r²SCAN run on DyTaO4 in P2/c finished: V/N = 12 Å³ per atom; vs experimental value: volume = 12.36 Å³/atom (diffraction)
r²SCAN+rVV10 run on BHS in R3m finished: V/N = 13 Å³ per atom
HSEsol run on In₂Ta₄N₃ in P6̄m2 finished: V/N = 14 Å³ per atom
r²SCAN+rVV10 run on K19InSn(CN2)11 in P1 finished: V/N = 18 Å³ per atom
GGA-PBEsol run on TiCoSi in Pnma finished: V/N = 13 Å³ per atom
r²SCAN+rVV10 run on CsRbSnTeS2 in C2/m finished: V/N = 38 Å³ per atom
HSEsol run on Cs₃Be₂AsS₂ in C2/m finished: V/N = 29 Å³ per atom
r²SCAN+rVV10 run on YAl₃C₃ in Pnma finished: V/N = 12 Å³ per atom
r²SCANh run on Sr₄ZrTi₃O₁₂ in Pmmm finished: V/N = 12 Å³ per atom
HSE run on TeO₃ in Fd3̄m finished: V/N = 16 Å³ per atom; vs experimental value: TeO3 (R-3c): volume = 11.27 Å³/atom (diffraction)
r²SCAN+rVV10 run on Cs12Ag5BiCuV5Te24 in P1 finished: V/N = 39 Å³ per atom
r²SCAN run on Zr₂Ta₂PbSnC₃ in P3m1 finished: V/N = 16 Å³ per atom
r²SCAN run on Mn₅FeCr₆N₁₂ in P4mm finished: V/N = 9 Å³ per atom
r²SCAN run on Y₃TaN₄ in C2/m finished: V/N = 13 Å³ per atom
r²SCAN run on TbPtGe in Pnma finished: V/N = 19 Å³ per atom; vs experimental value: volume = 18.98 Å³/atom (diffraction)
r²SCAN run on chalcopyrite CuBSe₂ in I4̄2d finished: V/N = 17 Å³ per atom
rev-vdW-DF2 run on Nb₃Te₄Se₂ in C2/m finished: V/N = 25 Å³ per atom
r²SCAN run on Y₂CoOs₃Si₄ in C222 finished: V/N = 16 Å³ per atom
r²SCAN run on Sc8C3N in R-3m finished: V/N = 17 Å³ per atom
r²SCAN run on Hf₂Ge₂AsTe in P4mm finished: V/N = 20 Å³ per atom
r²SCAN run on BiAl(AsO₃)(BO₃) in P1 finished: V/N = 15 Å³ per atom
HSE run on CuSc4Ta7O24 in P2 finished: V/N = 12 Å³ per atom
r²SCAN run on alpha-ThC₂ finished: V/N = 16 Å³ per atom; vs experimental value: volume = 14.69 Å³/atom (diffraction)
r²SCAN+U run on TlNi₁₅AlSi₇O₃₂ in Cm finished: V/N = 10 Å³ per atom